1. rutile-type silicon(IV) oxide: DFT (PBE) mean atomic volume 8.1 Å³ per atom [experiment: volume = 7.79 Å³/atom (diffraction)]
2. Sc2AlN3 [P-3m1, No. 164], under uniaxial strain of -1.6% in the [0001] direction: DFT (PBEsol) min. optical phonon freq. at Γ (imag. as negative) 194.2 cm-1
3. Cs3LaI3Br3 [R3m, No. 160], under 1 GPa: DFT (PBEsol) mean atomic volume 48.3 Å³ per atom
4. eta2-AlCu, +2.4% equibiaxial strain in (100), other strain components zero: AM05 average DOS within approximately ±0.2 eV of the Fermi level 0.224 states/eV per atom
5. ordered Sn0.5Ge0.5Si2N4 [Pm, No. 6], ε_biax = -2% in the (001) plane: DFT (PBEsol) calculated minimum vertical band gap 2.900 eV
6. SnOS [P213, No. 198]: DFT (PBE) longitudinal sound speed in the polycrystalline material 4.357 km/s, shear sound speed (polycrystalline) 1.378 km/s, ΘD (elastic) 184.2 K
7. AgBiCl4, sheet: RPBE conduction band minimum below the vacuum level 4.73 eV
8. LaScSb4 [Amm2, No. 38]: DFT (PBE) (remark: doubtful) average DOS within approximately ±0.2 eV of the Fermi level 0.553 states/eV per atom
9. MnFePtNi [P4mm, No. 99]: MACE-MPA-0 (machine-learned potential) mean atomic volume 13.3 Å³ per atom
10. Na2CaSnO4 [C2/m], +0.8% biaxial strain in the (010) plane: PET-OMAD-S (machine-learned potential) mean atomic volume 12.9 Å³ per atom
11. ordered Hf0.5Zr0.25Ti0.25N [Cmmm, No. 65]: r2SCAN meta-GGA average DOS within approximately ±0.2 eV of the Fermi level 0.340 states/eV per atom
12. YScPb [I4/mmm, No. 139], fixed YScGe cell: DFT (PBE) (remark: without LO-TO splitting) highest Γ-point phonon frequency 253 cm-1
13. HfTaC2 [P2/m, No. 10], +3.6% strain along [100], no Poisson relaxation: DFT (PBE) average nearest-neighbor distance 2.283 Å, minimum first-shell distance around Hf 2.304 Å, distance from hafnium to the furthest atom in its first coordination sphere 2.373 Å
14. NbMnN [I-4m2, No. 119]: DFT (PBEsol) net magnetic moment μ 0.90 μB per atom
15. ordered W0.5Mo0.5O3 [P4/mmm, No. 123]: PET-OMat-S (machine-learned potential) mean atomic volume 14.1 Å³ per atom
16. NaInTe2 [I4/mcm, No. 140]: r2SCAN meta-GGA hole conductivity effective mass (directional harmonic mean) 0.522 mₑ
17. Sr2ZrPbO6 [Amm2], on the lattice of Sr2ZrTiO6: HSEsol calculated band gap Eg 2.98 eV
18. DyCoSi4 [Pbam]: DFT (PBE) formation enthalpy -0.22 eV atom⁻¹
19. CsRbMgSe2 [P-4m2, No. 115]: DFT-LDA hole conductivity effective mass (directional harmonic mean) 2.115 mₑ, shear modulus (VRH average) 10.91 GPa, isotropic Young's modulus in the Voigt–Reuss–Hill (VRH) scheme 28.93 GPa, single-crystal elastic constant C11 37.99 GPa, single-crystal elastic constant C12 25.83 GPa
20. BiAlS3 [R3c], at 1.5 GPa: DFT (PBEsol) (remark: without LO-TO splitting) highest Γ-point phonon frequency 357 cm-1
21. ordered InP0.75As0.25 [Cm, No. 8], +1.5% equibiaxial strain in (001), other strain components zero: r2SCAN meta-GGA electron effective mass m* 0.05 mₑ
22. rock-salt germanium carbide [Fm-3m, No. 225]: PET-MAD-S 1.6 (machine-learned potential) bulk elastic modulus 148 GPa
23. ordered In0.5Ga0.25Al0.25P [P1, No. 1], Cm ordered phase, 54% dissimilar pairs: DFT (PBEsol) mean atomic volume 22.7 Å³ per atom
24. Ga2TeSe [P-6m2], at 2 GPa: r2SCAN meta-GGA calculated minimum vertical band gap 0.633 eV [experiment: GaTe0.5Se0.5 (alloy, monoclinic, C2/m): band gap = 1.8 eV (nanostructure, photoluminescence)]